NbCo3 (R-3m) was studied in BEEF-vdW, where its electronic density of states near the Fermi level (within about 0.4 eV) equals 1.084 states/eV per atom.
NbW3Se5Te3 (P3m1) (under uniaxial strain of +3% in the [0001] direction, other dimensions fixed) was studied in MGGAC (remark: doubtful: the run may have ended in a false, metastable or unconverged electronic or spin state), where its electronic density of states near the Fermi level (within about 0.4 eV) equals 0.239 states/eV per atom.
Fe3B (I-42m) was studied in r2SCAN meta-GGA, where its electronic density of states near the Fermi level (within about 0.4 eV) equals 0.550 states/eV per atom, its spin polarization near E_F equals -33.23 % and its largest on-site spin moment equals 2.671 μB.
Within r2SCAN meta-GGA, Pb3In2Zn2P4 (P-3m1) is found to have an electronic density of states near the Fermi level (within about 0.4 eV) of 0.254 states/eV per atom.
9R-BaRuO3 (R-3m) was studied in TASK, where its electronic density of states near the Fermi level (within about 0.4 eV) equals 0.569 states/eV per atom.
ZrNi8 (I4/mmm) (AFM stacking of FM (001) layers) was studied in DFT (PBEsol), where its electronic density of states near the Fermi level (within about 0.4 eV) equals 1.584 states/eV per atom, its largest on-site spin moment equals 0.000 μB and its E − E(FM start) equals 3.49 meV per Ni atom.
Within r2SCAN meta-GGA, LaCo2P (Cmmm) (AFM stacking of FM (100) layers) is found to have an electronic density of states near the Fermi level (within about 0.4 eV) of 0.651 states/eV per atom and a largest on-site spin moment of 0.737 μB.
Within optB88-vdW, Au7AgPdSn3 (Imm2) is found to have an electronic density of states near the Fermi level (within about 0.4 eV) of 0.290 states/eV per atom.
Within r²SCAN+SOC, ordered Hf0.5Ti0.5In0.5Al0.25Ga0.25 (Pmm2) is found to have an electronic density of states near the Fermi level (within about 0.4 eV) of 0.678 states/eV per atom.
Within HSE06 hybrid DFT, In4Ga2N5As (P3m1) is found to have an electronic density of states near the Fermi level (within about 0.4 eV) of 0.097 states/eV per atom.
La8Sc2Sb2SeS3 (C2/m) (on the lattice of La8Al2Sb2SeS3) was studied in HSE06 hybrid DFT, where its electronic density of states near the Fermi level (within about 0.4 eV) equals 0.663 states/eV per atom.
USb2 (P4/nmm) (+1.5% [100] uniaxial strain) was studied in DFT-LDA, where its electronic density of states near the Fermi level (within about 0.4 eV) equals 2.221 states/eV per atom, its largest on-site spin moment equals 1.678 μB, its total energy per atom referenced to zero strain equals 1.186 meV atom⁻¹ and its σ_uniaxial (tensile > 0) equals 1.023 GPa. Measurements on USb2 (P4/nmm) find an ordered moment of 1.9 μB (for U, at a low temperature, by neutron diffraction, on a single crystal).
Mg2Mo4NiRh5 (I4/mmm) (+1% biaxial strain in the (001) plane) was studied in r2SCAN meta-GGA, where its electronic density of states near the Fermi level (within about 0.4 eV) equals 0.661 states/eV per atom and its mean in-plane stress (negative in compression) equals 3.246 GPa.
TiSn2Pt2Se10 (C2/m) (at a pressure of 3 GPa) was studied in r²SCAN+D3(BJ), where its electronic density of states near the Fermi level (within about 0.4 eV) equals 0.167 states/eV per atom.
Cr2TiW2N5 (P3m1) (ordering with P3m1 symmetry, 5% of pairs unlike) was studied in DFT (PBEsol), where its electronic density of states near the Fermi level (within about 0.4 eV) equals 0.584 states/eV per atom, its spin polarization near E_F equals 6.41 %, its largest on-site spin moment equals 0.800 μB and its relative energy taking the P3m1 atomic ordering with 10% unlike-species pairs as zero equals -18.62 meV atom⁻¹.
Within HSE06 hybrid DFT, Fe7Pd9 (I4/mmm) (remark: not the ground state) is found to have an electronic density of states near the Fermi level (within about 0.4 eV) of 0.196 states/eV per atom, a spin polarization near E_F of 9.15 % and a largest on-site spin moment of 3.547 μB.
Within DFT (PBEsol), Cu2NiSnS4 (Fmm2) is found to have an electronic density of states near the Fermi level (within about 0.4 eV) of 0.627 states/eV per atom.
Within rVV10, TiBi4 (Ibam) is found to have an electronic density of states near the Fermi level (within about 0.4 eV) of 0.745 states/eV per atom.
Within AM05, VWMoPd (I4mm) is found to have an electronic density of states near the Fermi level (within about 0.4 eV) of 0.709 states/eV per atom.
Within DFT (PBEsol), Zr3TaNb8 (R3m) (under biaxial strain of -0.5% in the (10-10) plane) is found to have an electronic density of states near the Fermi level (within about 0.4 eV) of 1.412 states/eV per atom, a total energy per atom referenced to zero strain of 0.492 meV atom⁻¹ and a mean in-plane stress (negative in compression) of -0.864 GPa.
Within DFT (PBEsol), ZrIr2Si3 (I4/mmm) is found to have an electronic density of states near the Fermi level (within about 0.4 eV) of 0.474 states/eV per atom.
Within DFT-LDA, CuRh5Al9 (R3) (at a pressure of 6 GPa) is found to have an electronic density of states near the Fermi level (within about 0.4 eV) of 0.421 states/eV per atom.
Within DFT (PBEsol), Mn2CoSi3 (Cmmm) is found to have an electronic density of states near the Fermi level (within about 0.4 eV) of 0.715 states/eV per atom and a largest on-site spin moment of 1.609 μB.
Sc8BiSbTe6 (Fmm2) (-2% [010] uniaxial strain) was studied in r2SCAN meta-GGA, where its electronic density of states near the Fermi level (within about 0.4 eV) equals 0.570 states/eV per atom, its total energy per atom referenced to zero strain equals 2.287 meV atom⁻¹ and its σ_uniaxial (tensile > 0) equals -1.526 GPa.
Within r2SCAN meta-GGA, Ba7Sb3N2 (I4/mmm) (at a pressure of 3 GPa) is found to have an electronic density of states near the Fermi level (within about 0.4 eV) of 0.505 states/eV per atom.
Fe2Cu3Ge (P6_3/mmc) was studied in DFT (PBEsol), where its electronic density of states near the Fermi level (within about 0.4 eV) equals 0.626 states/eV per atom, its spin polarization near E_F equals -47.24 % and its largest on-site spin moment equals 2.554 μB.
Within r²SCAN+D3(BJ), ZrSnPtSe3Te3 (Cm) (+1.6% biaxial strain in the (100) plane) is found to have an electronic density of states near the Fermi level (within about 0.4 eV) of 0.194 states/eV per atom, a total energy per atom referenced to zero strain of 4.626 meV atom⁻¹ and a mean in-plane stress (negative in compression) of 1.734 GPa.
W10O29 (P2/m) ([001], [010] shear strain component = +1.2%) was studied in DFT (PBEsol), where its electronic density of states near the Fermi level (within about 0.4 eV) equals 0.117 states/eV per atom and its τ equals 0.735 GPa.
Within r2SCAN meta-GGA, Sc4IrCu3 (I4/mmm) (ordering with I4/mmm symmetry, 50% of pairs unlike) is found to have an electronic density of states near the Fermi level (within about 0.4 eV) of 0.651 states/eV per atom and an energy relative to the ordered P4/mmm structure of -17.59 meV atom⁻¹.
ordered Hf0.5Zr0.5VS2Se2 (C2/m) was studied in r²SCAN+rVV10, where its electronic density of states near the Fermi level (within about 0.4 eV) equals 0.343 states/eV per atom, its spin polarization near E_F equals 72.02 % and its largest on-site spin moment equals 1.383 μB.
GaFe (Pm-3m) was studied in DFT (PBEsol), where its electronic density of states near the Fermi level (within about 0.4 eV) equals 1.103 states/eV per atom, its spin polarization near E_F equals -58.74 %, its Hill-averaged shear modulus G_H equals 90.70 GPa, its VRH-averaged elastic modulus E equals 236.2 GPa, its largest normal-mode wavenumber at the simulation cell's Brillouin-zone center equals 265.4 cm-1 and its largest on-site spin moment equals 0.714 μB.
Within HSE06 hybrid DFT, MnFe4Pt3 (Pm) (+2% (001) biaxial strain, out-of-plane dimension fixed) is found to have an electronic density of states near the Fermi level (within about 0.4 eV) of 0.333 states/eV per atom and a largest on-site spin moment of 4.076 μB.